DFT results

rhombohedral BaSrO2 (R-3m, #166) by r²SCANh -> volume per atom 19.1 A^3/atom
tetragonal Hg3ZnSe4 (I-42m, #121) by r²SCAN+rVV10 -> E_form -0.37 eV per atom
LaIn3S6 (P21/m) by Boltzmann equation in r²SCAN+rVV10 -> relative coherence contribution to the lattice thermal conductivity at room temperature (BTE, r2SCAN) 18.28 %, ratio of maximum to minimum directional lattice thermal conductivity at room temperature from the Boltzmann transport equation with the r2SCAN functional 1.99, lattice thermal conductivity along the least conductive direction at room temperature (BTE, r2SCAN) 1.06 W/m-K, average phonon broadening relative to mode frequency at room temperature from the BTE with the r2SCAN functional 3.65 %, average lattice thermal conductivity at room temperature from the Boltzmann transport equation with r2SCAN 1.55 W/m-K
orthorhombic Zn2GaO2N (Cmc21, #36), temperature: 300 by r2SCAN -> lattice thermal conductivity along [001] at room temperature obtained by solving the BTE with r2SCAN force constants 40.60 W/m-K
PbAuO2 (P-1) by vdW-DF3-opt2 -> net magnetization 0.00 μ_B/atom
AsSe2 (C2) by r²SCANh -> static εr 8.7
Ge2VO6 (P42/mnm) by r²SCAN+U -> net magnetization 0.00 μ_B/atom
rhombohedral MgSb3O6 (R-3, #148) by r²SCAN+rVV10 -> E_form -1.61 eV per atom
La2Ni3Rh (R-3m) by r2SCAN -> bulk elastic modulus 119 GPa
hexagonal Ta2Rh3Ge (P63/mmc, #194) by r²SCAN, from the Fermi surface -> average plasma frequency 3.41 eV
rhombohedral strontium orthoborate (R-3c, #167) by Boltzmann equation in the hybrid HSE06 -> mean relative phonon linewidth at room temperature (BTE, HSE06) 8.80 %
NiVO4 (C2/m) by HSE06 -> calculated minimum direct energy gap 1.63 eV
LiNbO3-type magnesium titanate by HSE06 -> volume per atom 10.1 A^3/atom [observed: MgTiO3 (R-3): volume = 10.25 Å³/atom (diffraction)]
Sc2Ni3 (Cmce) by r2SCAN -> mass density 5.91 g/cm^3, decomposition energy ΔEd (compound minus competing phases) 51 meV/atom, cohesive energy of the solid 4.83 eV per atom, total density of states (TDOS) at EF 0.62 per eV per atom
trigonal ZrGe2O6 (P-31m, #162) by r2SCAN -> volume per atom 10.5 A^3/atom
triclinic NiAsO3 (P1, #1) by Boltzmann equation in r²SCAN -> relative coherence contribution to the lattice thermal conductivity at room temperature (BTE, r2SCAN) 3.73 %, average phonon broadening relative to mode frequency at room temperature from the BTE with the r2SCAN functional 1.96 %